Simulation summary

We ran hybrid DFT (HSE06) on monoclinic Rb2PuSe3 (C2/m) and found that its calculated least direct gap is 1.33 eV. When rhombohedral La7GaCl12 (R-3) is calculated with r²SCAN+rVV10, the calculated least direct gap is 0.20 eV. When monoclinic Ge2SeS (P2_1/m) is calculated with hybrid DFT (HSE06), the calculated least direct gap is 1.57 eV and the calculated band gap with spin-orbit coupling is 1.53 eV. In the lab, Ge2SeS (alloy, Pnma) shows a smallest direct gap of 1.38 eV (polarised absorption and photoreflectance) and a band gap of 1.38 eV (polarised absorption and photoreflectance). We ran hybrid DFT (HSE06) on monoclinic K2NaSbF6 (P2_1/c) and found that its calculated least direct gap is 5.50 eV, its calculated band gap with spin-orbit coupling is 5.31 eV and its calculated least direct gap with spin-orbit coupling is 5.37 eV. We ran hybrid DFT (HSE06) on triclinic SrCaYBiO6 (P-1) and found that its calculated least direct gap is 4.00 eV, its calculated band gap with spin-orbit coupling is 3.85 eV and its calculated least direct gap with spin-orbit coupling is 4.03 eV. When orthorhombic LuSeF (Pnma) is calculated with hybrid DFT (HSE06), the calculated least direct gap is 4.25 eV and the calculated band gap with spin-orbit coupling is 3.85 eV. When SrMn(SeO3)2 (P21/c) is calculated with hybrid DFT (HSE06), the calculated least direct gap is 4.89 eV. We ran hybrid DFT (HSE06) on RbLiCeCl6 (P-31c) and found that its calculated least direct gap is 3.31 eV and its calculated band gap with spin-orbit coupling is 3.23 eV.